Computed values

Task: estimate the rev-vdW-DF2 result for AgCuIn2 (P4mm).
Answer: mean density of states in a window of roughly ±0.2 eV centred on E_F 0.368 states/eV per atom and average v_F 9.857 10⁵ m/s

Task: estimate the WC result for Pd (Fm-3m).
Answer: volume per atom 14.7 Å3/atom
Experimentally, Pd (Fm-3m) has a volume of 14.75 Å³/atom (diffraction).

Task: estimate the MACE-MPA-0 (machine-learned potential) result for Cu2H2OS (Pm, #6) (-0.8% isotropic strain within the (001) plane).
Answer: volume per atom 12.0 Å3/atom

Task: estimate the MACE-MPA-0 (machine-learned potential) result for wurtzite AlAs (P63mc, #186).
Answer: Voigt–Reuss–Hill shear modulus 34.47 GPa, Young's modulus (Voigt–Reuss–Hill average) 91.18 GPa, elastic stiffness coefficient c11 132.6 GPa, elastic stiffness coefficient c12 66.15 GPa, elastic stiffness coefficient c13 53.09 GPa and elastic stiffness coefficient c33 161.3 GPa
In the lab, AlAs (F-43m) shows a shear modulus of 42.4 GPa and a Young's modulus of 116 GPa.

Q: What does PBE+D3(BJ) give for WVS4 (tungsten vanadium sulfide) (P-6m2, #187) (-1.5% isotropic strain within the (10-10) plane)?
A: The lattice constant c is 11.68 angstrom, the density ρ is 6.087 g/cc, the ⟨d_NN⟩ is 2.363 angstrom, the minimum first-shell distance around V is 2.331 angstrom, the largest V–ligand distance in the first coordination shell is 2.343 angstrom and the ε_zz (z normal to the (10-10) plane) is 0.399 %.

Task: estimate the r²SCAN result for ordered Hf0.25Ti0.75O2 (P-42m, #111).
Answer: minimum optical phonon frequency ω_min at the Γ point (imaginary modes negative) -169.4 cm⁻¹, average ε_∞ 6.407, static refractive index n(0) averaged over directions 2.531 and birefringence (n_e − n_o) -0.310

Task: estimate the MACE-MPA-0 (machine-learned potential) result for monoclinic CoSb2 (P21/c).
Answer: volume per atom 20.5 Å3/atom

Q: What does PBEsol give for ordered In0.5Al0.5P (R3m, #160) (at the lattice parameters of GaAlP2)?
A: The theoretical minimum direct energy gap is 2.122 eV.
As measured, In0.5Al0.5P (alloy, F-43m) has a smallest direct gap of 2.61 eV (film, 6e+17 carriers per cm³, p-type cladding layer in laser structure, photoreflectance).

Task: estimate the LAK result for Al4C2Ge (R3m).
Answer: mean density of states in a window of roughly ±0.2 eV centred on E_F 0.232 states/eV per atom

Task: estimate the r²SCAN result for BaTiO3 (barium titanium oxide) (Pm-3m, #221) (at the lattice parameters of SrTiO3) (remark: doubtful).
Answer: hole eff. mass (directional harmonic avg.) 1.139 m_0

Task: estimate the LDA result for ThCo2 (Fd-3m).
Answer: mean density of states in a window of roughly ±0.2 eV centred on E_F 1.159 states/eV per atom

Q: What does PBE give for CoGaSn2 intermetallic (Cmce, #64)?
A: The unit-cell edge length a is 17.03 angstrom, the cell parameter along the b axis is 6.081 angstrom and the lattice constant c is 6.127 angstrom.

Q: What does r²SCAN give for ZrMo3N4 (zirconium molybdenum nitride) (P2/m, #10)?
A: The mean distance between the zirconium site and the 6 closest atoms is 2.254 angstrom.

Task: estimate the MACE-MPA-0 (machine-learned potential) result for Pb2SnTiO6 (lead tin titanium oxide) (P4mm, #99) (+2% isotropic strain within the (001) plane).
Answer: strain energy E_s 6.001 meV per atom and mean biaxial stress (tension positive) 3.582 GPa

Task: estimate the LDA result for ordered GaP0.25As0.75 (P3m1, #156) (remark: doubtful: it includes the strain energy of another functional's geometry).
Answer: formation energy per atom -0.29 eV/atom

Q: What does LDA give for CdCu intermetallic (Amm2, #38)?
A: The volume per atom is 16.1 Å3/atom.

Task: estimate the r2SCAN+D3(BJ) result for Ge2SiC (P-6m2, #187) (at 1 gigapascals).
Answer: volume per atom 20.6 Å3/atom

Task: estimate the PBE result for CaTi2O5 (calcium titanium oxide) (Pmmn, #59) (at 15 gigapascals).
Answer: volume per atom 10.8 Å3/atom

Q: What does PBEsol give for ordered InP0.5Sb0.5 (P-4m2, #115) (under +1.2% shear between [100] and [001])?
A: The strain energy E_s is 0.407 meV per atom and the τ is 0.368 GPa.

Task: estimate the SCAN result for MgZn2O3 (magnesium zinc oxide) (P3m1, #156) (-3% isotropic strain within the (0001) plane).
Answer: theoretical band gap 1.68 eV
In experiments on MgZn2O3 (alloy, P63mc), the band gap is 3.99 eV (film, optical transmission).

Task: estimate the PBEsol result for PdPtCo2O4 (palladium platinum cobalt oxide) (C2/m, #12) (+1.5% isotropic strain within the (100) plane).
Answer: mean density of states in a window of roughly ±0.2 eV centred on E_F 0.189 states/eV per atom and mean biaxial stress (tension positive) 5.863 GPa

Task: estimate the RPBE result for TiNbSiGe (Pmm2, #25) ((001) in-plane biaxial strain of +2%, no out-of-plane cell relaxation).
Answer: mean density of states in a window of roughly ±0.2 eV centred on E_F 0.572 states/eV per atom

Q: What does GLLB-SC give for ordered Sc0.5In0.5N (Pna21, #33)?
A: The theoretical band gap is 3.50 eV.

Task: estimate the vdW-DF-cx result for NbCo6Ge4Si2 (P-6m2, #187).
Answer: formation energy per atom -0.37 eV/atom